Simulation summary

According to HISS, monoclinic Ca3Ga6BiSb2 in C2/m has a theoretical bandgap of 0.0 eV.
At the AM05 level, monoclinic Mg4CdO5 in C2/m (remark: doubtful: it includes the strain energy of another functional's geometry) shows a ΔEf of -2.4 eV atom⁻¹.
According to HSE06, Ca2SnBi in P4/mmm has a theoretical bandgap of 0.0 eV.
According to PBEsol, FeIn2Si in P63/mmc has a polycrystalline transverse sound velocity of 1.741 km/s and a θD from the mean sound velocity of 223.9 K.
According to r2SCAN, tetragonal Sc3Co2Ga in P4/mmm (-2.4% uniaxial strain along [001]) has a mean transverse strain ε_trans of 0.735 %.
According to PBEsol, monoclinic VCr2W3Pt6 in C2/m has a ν_VRH of 0.262, a longitudinal sound velocity vl (polycrystalline) of 5.170 km/s, a polycrystalline transverse sound velocity of 2.934 km/s and a θD from the mean sound velocity of 399.3 K.
At the HSE06 level, B2 rhodium aluminide shows an electronic DOS in a window of about ±0.4 eV centered on the Fermi energy of 0.214 states/eV per atom.
According to r2SCAN, rutile-type ZrO2 in P42/mnm (at 6 GPa) has a theoretical lowest direct bandgap of 4.188 eV. Measurements on ZrO2 (monoclinic, P21/c) at ambient pressure find a smallest direct gap of 5.3 eV (electron energy loss spectroscopy).